First-principles data

With DFT (PBE), we obtain for a sheet of ScTeCl an ionization potential of 6.95 eV. Calculations on TiO (titanium monoxide) (Pm-3m, No. 221) with AM05 yield a Poisson's ratio (Hill average) of 0.381, a longitudinal speed of sound in a polycrystal of 7.911 km/s, a transverse speed of sound in a polycrystal of 3.473 km/s and an elastic Debye temperature of 525.0 K. In experiments on TiO (phase not stated), the Debye temperature is 436 K (calorimetric, from heat capacity near 40 K, apparently counted per formula unit rather than per atom). Calculations on Sc3BSn (Pm-3m, No. 221) (uniaxial [111] strain of -2%) with PET-OMat-S (machine-learned potential) yield an energy relative to the unstrained cell of 3.772 meV/atom and a uniaxial stress, positive in tension of -2.985 GPa. With DFT (PBEsol), we obtain for kesterite-type CZTSe (uniaxial [110] strain of +2%) an energy relative to the unstrained cell of 1.938 meV/atom and a uniaxial stress, positive in tension of 1.407 GPa. Calculations on cadmoselite (cadmium selenide) (+2.4% (0001) biaxial strain) with DFT (PBE) yield an electron effective mass of 0.05 m_e. Experiment gives unstrained CdSe (wurtzite, P63mc) an electron mass of 0.13 m_e (300 K). Calculations on CuNi5Sb2 (Amm2, No. 38) with MACE-MPA-0 (machine-learned potential) yield a bulk modulus of 146 GPa. With r2SCAN+SOC, we obtain for CuPtNb2 (P4/mmm, No. 123) (remark: doubtful) a mean Fermi velocity of 3.218 10⁵ m/s. Calculations on 2H-silicon carbide (wurtzite starting geometry) with DFT-LDA yield a volume of 10.2 Å³/atom. As measured, it has a volume of 10.34 Å³/atom (diffraction). Calculations on ordered Mg0.25Cd0.25Hg0.5Te (Pmm2, No. 25) with DFT (PBE) (remark: doubtful: the gap is so narrow that the bands may be inverted) yield a hole mass (harmonic mean over directions) of 0.082 m_e. Calculations on ordered In0.75Ga0.25Se0.75S0.25 (P3m1, No. 156) with PBE+D3(BJ) yield a hole mass (harmonic mean over directions) of 0.153 m_e. With SevenNet-0 (machine-learned potential), we obtain for NiPtCo (P3m1, No. 156) a formation energy of 0.05 eV/atom. With DFT (PBEsol), we obtain for GaBAs2 (R3m, No. 160) (+2% (10-10) biaxial strain) an energy relative to the unstrained cell of 9.099 meV/atom and a mean in-plane stress, positive in tension of 3.945 GPa. With DFT-LDA, we obtain for Sb2RuCoO6 (P4mm, No. 99) (under 2 GPa pressure) (remark: doubtful: it relaxed to a cell whose proportions differ from the given one's by over 8%) a density of states within about 0.2 eV of the Fermi level of 0.552 states/eV per atom and a largest spin moment on one atom of 0.001 μB. Calculations on Sc3InAl2N6 (C2) with r2SCAN meta-GGA yield a volume of 10.6 Å³/atom. Calculations on a sheet of ordered GeS0.5Se0.5 (+2% in-plane biaxial strain) with HSEsol yield an ionization potential of 5.00 eV. Calculations on 2H-copper scandium oxide with r2SCAN meta-GGA yield a bulk modulus of 150 GPa.